{"compound": "BaSr2PAs", "space_group": "P4mm", "method": "PET-OMat-S+D3(BJ) (machine-learned potential)", "lowest optical phonon at the zone centre (negative if imaginary) [cm⁻¹]": 15.16}
{"compound": "AgAlTe2", "space_group": "I-42d", "system": "-0.8% biaxial strain parallel to (001)", "method": "GGA-PBE", "lowest optical phonon at the zone centre (negative if imaginary) [cm⁻¹]": 31.47}
{"compound": "BaSnS2", "space_group": "P2_1/c", "system": "+2% strain applied along the [010] axis", "method": "HSE06@PBE", "calculated band gap [eV]": 2.2, "lab value": "unstrained BaSnS2 (monoclinic, P21/c): band gap 2.4 eV"}
{"compound": "HfSn3O8", "space_group": "Pm", "system": "+1.6% strain applied along the [100] axis", "method": "GGA-PBE", "calculated smallest direct gap [eV]": 2.305}
{"compound": "TlGeI3", "space_group": "R3m", "method": "DFT-LDA", "volume [Å³/atom]": 39}
{"compound": "NaCuH2O2", "space_group": "C2", "method": "GGA-PBEsol", "volume [Å³/atom]": 11}
{"compound": "VMoO5", "space_group": "I4mm", "system": "lattice parameters set to NbMoO5 values", "method": "GGA-PBEsol", "mean distance to the nearest neighbour [Å]": 1.878, "mean distance from the V site to its 5 nearest neighbours [Å]": 1.885}
{"compound": "Ba2CoMoO6", "space_group": "Fm-3m", "system": "P = 5 GPa", "method": "WC", "calculated band gap [eV]": 0.0}
{"compound": "thortveitite-type Cd2As2O7", "space_group": "C2/m", "method": "GGA-PBE", "lattice constant a [Å]": 7.117, "lattice constant b [Å]": 9.246, "lattice constant c [Å]": 4.956, "density [g/cm³]": 5.067, "mean distance to the nearest neighbour [Å]": 1.815, "β of the conventional cell [°]": 102.0, "lab value": "a = 6.945, b = 9.037, c = 4.853 Å (X-ray diffraction, on the paper's own axes)"}
{"compound": "TiSiO4", "space_group": "P-3m1", "system": "P = 6 GPa", "method": "r²SCAN", "mean electron effective mass [m_e]": 1.27}
{"compound": "ZnGeN2", "space_group": "P2_1/c", "method": "GGA-PBEsol", "calculated band gap [eV]": 1.6, "lab value": "ZnGeN2 (Pna21): band gap 3.2 eV"}
{"compound": "rock-salt HfN", "space_group": "Fm-3m", "system": "+1.5% biaxial strain in the (001) plane", "method": "DFT-LDA", "density of states within about 0.2 eV of the Fermi level [states/eV per atom]": 0.300, "mean Fermi velocity [10⁵ m/s]": 10.89, "energy relative to the unstrained cell [meV/atom]": 11.30, "mean in-plane stress, positive in tension [GPa]": 10.56}
{"compound": "GaAl2", "space_group": "I4/mmm", "system": "at 5 GPa", "method": "GGA-PBEsol", "remark": "without LO-TO splitting", "highest zone-center phonon frequency [cm-1]": 311}
{"compound": "LiYO2", "space_group": "I4_1/amd", "system": "lattice parameters set to LiInO2 values", "method": "GGA-PBEsol", "lowest optical phonon at the zone centre (negative if imaginary) [cm⁻¹]": 80.67, "mean electronic relative permittivity": 4.022, "long-wavelength refractive index (mean over directions)": 2.006, "birefringence (extraordinary less ordinary index)": -0.005}
{"compound": "GeSi7", "space_group": "R3", "method": "GGA-PBEsol", "lattice constant a [Å]": 9.394, "lattice constant c [Å]": 5.743, "density [g/cm³]": 3.056, "mean distance to the nearest neighbour [Å]": 2.352}
{"compound": "TiAs", "space_group": "P6_3/mmc", "system": "-1.5% strain applied along the [1-100] axis", "method": "GGA-PBEsol", "density of states within about 0.2 eV of the Fermi level [states/eV per atom]": 0.454}